Computed values

1. CdZnSSe in P3m1, ε_biax = +2.4% in the (0001) plane: PBE (remark: without LO-TO splitting) highest optical phonon frequency at Γ 274 1/cm
2. ordered Sn0.25Ge0.125Si0.625 in P-42m: SevenNet-0 (machine-learned potential) (remark: without LO-TO splitting) highest optical phonon frequency at Γ 390 1/cm
3. half-Heusler TiCoSb in F-43m: PBEsol (remark: without LO-TO splitting) highest optical phonon frequency at Γ 264 1/cm; vs measured: highest zone-centre phonon = 264 cm⁻¹ (half-Heusler, 300 K, Raman spectroscopy)
4. Y2ScInN4 in R3m: PET-MAD-S 1.6 (machine-learned potential) (remark: without LO-TO splitting) highest optical phonon frequency at Γ 614 1/cm
5. Rb2PtH6 in Fm-3m: PBEsol (remark: without LO-TO splitting) highest optical phonon frequency at Γ 2105 1/cm
6. ordered PbSn0.75Ge0.25 in P-43m: MACE-MPA-0 (machine-learned potential) (remark: without LO-TO splitting) highest optical phonon frequency at Γ 144 1/cm
7. rock-salt HfN: PBEsol (remark: without LO-TO splitting) highest optical phonon frequency at Γ 511 1/cm
8. anatase-type ZrO2: SevenNet-0 (machine-learned potential) (remark: without LO-TO splitting) highest optical phonon frequency at Γ 583 1/cm; vs measured: ZrO2 (monoclinic, P21/c): highest zone-centre phonon = 753 cm⁻¹ (powder, Raman spectroscopy)